First-principles data

| Formula | Space group | Case | Method | Remark | Result | experiment |
|---|---|---|---|---|---|---|
| Sc2GaVO6 | Ibca, No. 73 | ion: Cu, by: interstitial, directions: 1 | r²SCAN+U (on a learned potential's structures, which DFT didn't relax again where its forces were small, with any size correction from that potential's own relaxations) | - | copper interstitial migration energy along the most favorable pathway 0.695 eV | - |
| Co4Ir | I4/m, No. 87 | - | r²SCAN | - | shear modulus G 102 GPa; E-modulus 266 GPa | - |
| body-centered cubic vanadium | - | (100) surface | r²SCAN | - | E_vac − EF 3.73 eV | V (Im-3m): work function 4.3 eV |
| LaFe2Si2 | I4/mmm, No. 139 | - | PBEsol | - | average energy of a set of vacancies 2.59 eV | - |
| Hf5Ge2Si2 | Pnma, No. 62 | - | r²SCAN | - | shear modulus G 84 GPa; E-modulus 210 GPa | - |
| Ba8Zn7Rh(CO3)8F16 | Pm, No. 6 | - | r²SCAN | - | mass density 5.04 g/cc; signed distance to the hull of all other phases (positive above) 21 meV/atom; cohesive energy Ec 5.25 eV/atom | - |
| Gd2Ru2In | P4/mbm, No. 127 | - | r²SCAN | - | computed band-gap energy 0.00 eV | - |
| FeSn3Ge8Te12 | P1 | - | r²SCAN+rVV10 | - | heat of formation -0.06 eV/atom | - |
| Ag2HgSnTe4 | I-42m | (101) surface | r²SCAN+rVV10 | perhaps lowered by a distortion | surface energy γ 0.36 J m⁻² | - |
| Y2Ag2Zn | Immm, No. 71 | (011) surface | r²SCAN+rVV10 | - | E_vac − EF 3.15 eV | - |
| Lu4AlN3 | P63/mmc, No. 194 | (10-10) surface | r²SCAN+rVV10 | - | E_vac − EF 2.97 eV | - |
| Ag2HgSiSe2S2 | C2, No. 5 | - | G₀W₀@r²SCAN | - | computed G0W0 band gap 1.49 eV | - |
| Ta6NbW3 | P21/m | (113) surface | r²SCAN | - | surface energy γ 2.81 J m⁻² | - |
| Mg3Pd2Ga9 | Immm | (123) surface | r²SCAN+rVV10 | - | surface energy γ 1.00 J m⁻² | - |
| Mg7CdTa16O48 | Fmmm | - | HSE06 | - | mean atomic volume 11.5 Å³/atom | - |
| KSnSb | P63mc, No. 186 | neutral Sn-site vacancy, Sn-rich | r²SCAN+rVV10 | - | E_form 1.80 eV | - |
| Li4Ni3Ti5O16 | Cm, No. 8 | - | r²SCAN+U+rVV10 | - | heat of formation -2.52 eV/atom | - |
| Cu8Ge3 | C2/m, No. 12 | - | PBEsol | - | shear modulus G 43 GPa; E-modulus 118 GPa | - |
| V4O5F7 | P1 | - | HSE06 | - | computed band-gap energy 2.04 eV | - |
| Hf3Nb2Ge3 | P63/mcm, No. 193 | - | r²SCAN | - | bulk modulus 157 GPa | - |
| Cu16Zn7Sn8VS32 | P1, No. 1 | - | HSE06 | - | computed band-gap energy 0.73 eV | - |
| double perovskite Ba2MnMoO6 | Fm-3m | - | r²SCAN+U | - | elongation of the crystal's equilibrium form 1; flatness of the equilibrium crystal habit 1; Wulff-averaged surface energy 0.96 J m⁻²; ΔEf (5 nm particle) -2.554 eV/atom | - |
| A15 Nb3Si | Pm-3n | dilute Cu solute | r²SCAN | - | E_sol(Cu) 0.15 eV; dissolution energy of copper at saturation 0.18 eV; lattice volume change per dissolved copper atom 0.9 Å3; heat of solution at saturation minus that from the element 0.03 eV | - |
| AgBe7Sn8As16 | I-4, No. 82 | - | r²SCANh | - | computed band-gap energy 0.00 eV | - |